BaIn$_{2}$S$_{2}$Se$_{2}$ [Cccm] was studied in r²SCAN, where its a equals 6.710 angstrom, its unit cell dimension b equals 11.28 angstrom, its unit-cell edge length c equals 11.23 angstrom, its density equals 4.601 g/cm^3 and its average distance from each atom to its closest neighbor equals 2.624 angstrom.
Within r²SCAN, Lu$_{10}$CuAu [I4/mmm] (-1.2% uniaxial strain along [001]) is found to have an a of 4.843 angstrom, a unit-cell edge length c of 27.03 angstrom, a density of 10.53 g/cm^3, an average distance from each atom to its closest neighbor of 3.194 angstrom, a d$_{min}$(Au–first shell) of 2.968 angstrom and a maximum distance from Au to its first-shell neighbors of 2.968 angstrom.
Within r²SCAN, H$_{4}$PbNCl$_{3}$ [R3] (at 8 GPa) is found to have an a of 6.954 angstrom, a unit-cell edge length c of 10.42 angstrom, a density of 3.785 g/cm^3, an average distance from each atom to its closest neighbor of 1.549 angstrom, a d$_{min}$(N–first shell) of 1.019 angstrom and a maximum distance from N to its first-shell neighbors of 1.031 angstrom.
Within r²SCAN, Si2CGe [I-42d] is found to have an a of 4.971 angstrom, a unit-cell edge length c of 9.643 angstrom, a density of 3.925 g/cm^3, an average distance from each atom to its closest neighbor of 2.049 angstrom, a d$_{min}$(Ge–first shell) of 2.352 angstrom and a maximum distance from Ge to its first-shell neighbors of 2.352 angstrom.
Within r²SCAN, SrAg$_{2}$ [C2/m] is found to have an a of 9.539 angstrom, a unit cell dimension b of 7.726 angstrom, a unit-cell edge length c of 4.817 angstrom, a density of 6.574 g/cm^3, an average distance from each atom to its closest neighbor of 2.971 angstrom and a Sr–neighbour distance averaged over the 16 closest atoms of 3.574 angstrom.
GaAlBi2 [I-42d] was studied in r²SCAN, where its a equals 6.362 angstrom, its unit-cell edge length c equals 12.73 angstrom, its density equals 6.637 g/cm^3, its average distance from each atom to its closest neighbor equals 2.752 angstrom and its Bi–neighbour distance averaged over the 4 closest atoms equals 2.755 angstrom.
Within r²SCAN, SrLaAgSe$_{3}$ [Cmcm] is found to have an a of 4.294 angstrom, a unit cell dimension b of 13.91 angstrom, a unit-cell edge length c of 11.17 angstrom, a density of 5.686 g/cm^3 and an average distance from each atom to its closest neighbor of 2.786 angstrom.
BaMnGe [P4/nmm] (at 1 GPa) was studied in PBEsol, where its a equals 3.972 angstrom, its unit-cell edge length c equals 9.920 angstrom, its density equals 5.622 g/cm^3, its average distance from each atom to its closest neighbor equals 2.696 angstrom, its d$_{min}$(Ba–first shell) equals 3.263 angstrom and its maximum distance from Ba to its first-shell neighbors equals 3.263 angstrom. In experiments on BaMnGe (P4/nmm) at ambient pressure, a = 4.507 Å (powder, neutron diffraction at low temperature).
Within PBEsol, half-Heusler LiZnN (+1% uniaxial strain along [111]) is found to have an a of 4.868 angstrom, a density of 4.972 g/cm^3, an average distance from each atom to its closest neighbor of 2.102 angstrom, a d$_{min}$(Zn–first shell) of 2.103 angstrom, a maximum distance from Zn to its first-shell neighbors of 2.123 angstrom and a strain averaged over the two transverse directions of -0.241 %. In experiments on unstrained LiZnN (antifluorite type, F-43m), the density is 4.61 g/cm³. In experiments on unstrained LiZnN (C1_b, F-43m), a = 4.877 Å (ordered).
2H-WSe$_{2}$ was studied in r2SCAN+D3(BJ), where its a equals 3.297 angstrom, its unit-cell edge length c equals 13.08 angstrom, its density equals 9.219 g/cm^3, its average distance from each atom to its closest neighbor equals 2.528 angstrom and its Se–neighbour distance averaged over the 3 closest atoms equals 2.528 angstrom. In the lab, it shows a = 3.29, c = 12.95 Å (hexagonal) and a density of 9 g/cm³ (hexagonal).
Cu2HgSiSeS2Te [Cm] was studied in HSE06, where its a equals 8.175 angstrom, its unit cell dimension b equals 8.067 angstrom, its unit-cell edge length c equals 6.754 angstrom, its density equals 5.786 g/cm^3, its average distance from each atom to its closest neighbor equals 2.317 angstrom and its angle β between the conventional lattice vectors a and c equals 126.2 deg.
TeSe3O [P1] (-2% biaxial strain in the (010) plane) was studied in HSE06, where its a equals 4.409 angstrom, its unit cell dimension b equals 6.536 angstrom, its unit-cell edge length c equals 10.24 angstrom, its density equals 4.429 g/cm^3, its average distance from each atom to its closest neighbor equals 2.165 angstrom and its d$_{min}$(Te–first shell) equals 1.830 angstrom.
VF$_{2}$Cl$_{2}$ [P2/c] (at 6 GPa) was studied in r2SCAN+D3(BJ), where its a equals 4.571 angstrom, its unit-cell edge length c equals 4.698 angstrom, its density equals 3.454 g/cm^3, its average distance from each atom to its closest neighbor equals 1.966 angstrom and its change in cell volume equals -20.46 %.
Within r²SCAN, Zn5S3SeTe [R3m] (-1.5% biaxial strain in the (10-10) plane) is found to have an a of 3.976 angstrom, a unit-cell edge length c of 47.74 angstrom, a density of 4.866 g/cm^3, an average distance from each atom to its closest neighbor of 2.363 angstrom, a d$_{min}$(Se–first shell) of 2.423 angstrom and a maximum distance from Se to its first-shell neighbors of 2.435 angstrom.
Ga4AlN4As [I-4m2] (at 20 GPa) was studied in r²SCAN, where its a equals 3.241 angstrom, its unit-cell edge length c equals 22.32 angstrom, its density equals 6.186 g/cm^3, its average distance from each atom to its closest neighbor equals 1.937 angstrom, its d$_{min}$(Ga–first shell) equals 1.918 angstrom and its maximum distance from Ga to its first-shell neighbors equals 1.921 angstrom.
Within r²SCAN, In$_{3}$AlP$_{2}$As$_{2}$ [Pmm2] is found to have an a of 4.160 angstrom, a unit cell dimension b of 4.173 angstrom, a unit-cell edge length c of 11.80 angstrom, a density of 4.729 g/cm^3 and an average distance from each atom to its closest neighbor of 2.528 angstrom.